With GGA-PBEsol, we obtain for PbCoFe14 (space group Cmmm) (using the Fe14CoGa cell parameters) a magnetic moment of 2.0 μB per atom.
Calculations on MnY2S4 (space group Fd-3m) (+3% axial strain along [001] at fixed cross-section) with GGA-PBEsol yield a magnetic moment of 0.7 μB per atom.
With r2SCAN meta-GGA, we obtain for GaCo2Ge (space group Fm-3m) (using the Co2AlGe cell parameters) a magnetic moment of 0.3 μB per atom.
With DFT-LDA, we obtain for Co4Sc5Ge (space group P4/mmm) a magnetic moment of 0.0 μB per atom.
With r2SCAN meta-GGA, we obtain for InFe3 (space group P63/mmc) (spin-parallel state) a magnetic moment of 2.0 μB per atom.
With HSE06 hybrid DFT, we obtain for FeTeBr (space group R3m) (remark: not the ground state) a magnetic moment of 0.3 μB per atom.
With GGA-PBEsol, we obtain for CrZr2NbN4 (space group C2/m) a magnetic moment of 0.2 μB per atom.
Calculations on CoMoWTi (space group Imm2) (using the TiNbMoCo cell parameters) with SOGGA11 yield a magnetic moment of 0.2 μB per atom.
With r2SCAN meta-GGA, we obtain for Al3Co2 (space group I4/mmm) (P = 4.5 GPa) a magnetic moment of 0.2 μB per atom.
Calculations on InFe7N2 (space group Fm-3m) (+1.5% equibiaxial strain in (001), other strain components zero) with HSE06 hybrid DFT (remark: doubtful) yield a magnetic moment of 1.9 μB per atom.
Calculations on FePb (space group P6/mmm) (spins 120° order) with GGA-PBEsol yield a magnetic moment of 0.0 μB per atom.
With vdW-DF-cx, we obtain for MnIr5Hf2 (space group Amm2) a magnetic moment of 0.4 μB per atom.
Calculations on VAg3Sc3Te8 (space group R-3m) (P = 6 GPa) with GGA-PBEsol yield a magnetic moment of 0.1 μB per atom.
With GGA-PBEsol, we obtain for V5Ba5O14 (space group P-3m1) a magnetic moment of 0.2 μB per atom.
With GGA-PBEsol, we obtain for Co4HfSc3 (space group Pmmm) (+1.5% equibiaxial strain in (001), other strain components zero) a magnetic moment of 0.2 μB per atom.
Calculations on RhNaF6 (space group R-3) ((0001) plane strained biaxially by +1%) with HSE06 hybrid DFT yield a magnetic moment of 0.2 μB per atom.
With vdW-DF, we obtain for CoIrHfSc (space group F-43m) ((110) plane strained biaxially by +2%) a magnetic moment of 0.2 μB per atom.
With GGA-PBEsol, we obtain for Al3Ni2Cr (space group P4/mmm) ((001) plane strained biaxially by +2%) (remark: not the ground state) a magnetic moment of 0.0 μB per atom.
Calculations on inverse Heusler CoFe2Ge with GGA-PBEsol yield a magnetic moment of 1.3 μB per atom. As measured, CoFe2Ge (F-43m) has a saturation moment per atom of 1.25 μB (polycrystal, 5 K, SQUID magnetometry at 5 T).
Calculations on GaAlMn2N (space group P4/mmm) with rSCAN yield a magnetic moment of 1.2 μB per atom.
Calculations on Co3HfB2 (space group P6/mmm) (using the VCo3B2 cell parameters) with OFR2 yield a magnetic moment of 0.0 μB per atom.
With GGA-PBEsol, we obtain for BeMnSeTe (space group P3m1) (using the ZnBeSeTe cell parameters) a magnetic moment of 1.2 μB per atom.
With GGA-PBEsol, we obtain for Cu2RuFeO8 (space group I-4) (using the FeRuAg2O8 cell parameters) a magnetic moment of 0.1 μB per atom.
Calculations on SrFe2O6 (space group P63/mcm) (on the lattice of SrRu2O6) with r2SCAN meta-GGA yield a magnetic moment of 0.7 μB per atom.
With HISS, we obtain for Au3Co3Mn2 (space group Pmmm) (using the Mn2Pd3Au3 cell parameters) (remark: doubtful: the cell isn't fully relaxed) a magnetic moment of 1.9 μB per atom.
Calculations on Ni8Co3 (space group C2/m) with GGA-PBEsol yield a magnetic moment of 0.9 μB per atom.
Calculations on beta-O (space group R-3m) with vdW-DF-C09 yield a magnetic moment of 1.0 μB per atom.
With GGA-PBEsol, we obtain for Co5PtNi2 (space group I4/mmm) a magnetic moment of 1.3 μB per atom.
Calculations on D023 Pd3Mn with HSE06 hybrid DFT (remark: not the ground state) yield a magnetic moment of 1.3 μB per atom.
With r2SCAN meta-GGA, we obtain for CoRhMnGe (space group F-43m) a magnetic moment of 1.3 μB per atom. Experiment gives it a saturation moment per atom of 1.225 μB (LiMgPdSn-type (Y-type) cubic Heusler, 5 K, vibrating sample magnetometry up to 50 kOe).
With MGGAC, we obtain for Mn2Fe5Co (space group P4mm) a magnetic moment of 2.2 μB per atom.
With DFT-LDA, we obtain for CrCo3 (space group Pmmm) a magnetic moment of 0.5 μB per atom.